DFT results

| formula | symmetry | case | method | remark | mean atomic volume [Å³/atom] | observed |
|---|---|---|---|---|---|---|
| orthorhombic CoCrSmY2 | Pnnm, no. 58 | - | DFT-PBE | - | 24 | - |
| cubic STO | Pm-3m, no. 221 | +2% (001) biaxial strain | PET-MAD-S 1.6 (machine-learned potential) | - | 12 | unstrained SrTiO3 (Pm-3m): volume = 11.85 Å³/atom (diffraction) |
| rhombohedral MoNbTaW5 | R3m, no. 160 | - | DFT-PBEsol | - | 16 | - |
| K2CuGaCl6 | Fm-3m | at 3 GPa | PBE+D3(BJ) | - | 22 | - |
| monoclinic C4NbTa2Ti | C2/m, no. 12 | - | DFT-r2SCAN | - | 11 | - |
| orthorhombic CHf4N3 | Cmmm, no. 65 | - | PET-OMat-S (machine-learned potential) | - | 12 | - |
| tetragonal Cu4Nb2TaTi | P4mm, no. 99 | - | DFT-r2SCAN | - | 15 | - |
| trigonal Al2C2Hf3Ti | P3m1, no. 156 | +0.75% (10-10) biaxial strain | PET-MAD-S 1.6 (machine-learned potential) | - | 16 | - |
| hexagonal cadmium sulphide | P63mc, no. 186 | +1.5% uniaxial strain parallel to [0001] | Stillinger-Weber (force field) | - | 25 | unstrained CdS (F-43m): volume = 24.81 Å³/atom (diffraction) |
| cubic AuMn | Pm-3m, no. 221 | - | SevenNet-l3i5 (machine-learned potential) | not the ground state | 17 | - |
| orthorhombic AsClCuIn | I212121, no. 24 | -1% (100) biaxial strain | DFT-PBEsol | - | 24 | - |
| orthorhombic CdCsF2I | Pmmm, no. 47 | -1% (001) biaxial strain | PET-OMat-S (machine-learned potential) | - | 28 | - |
| Ti2Ir3Pt3B2 | P4mm | at 12 GPa | DFT-PBE | - | 14 | - |
| triclinic AsGaInP | P1, no. 1 | - | DFT-PBE | - | 25 | - |
| tetragonal Pb3SSeTe | I4mm, no. 107 | - | DFT-PBEsol | - | 29 | - |
| monoclinic GeN4Sn2 | Pm, no. 6 | - | PET-MAD-S 1.6 (machine-learned potential) | - | 15 | - |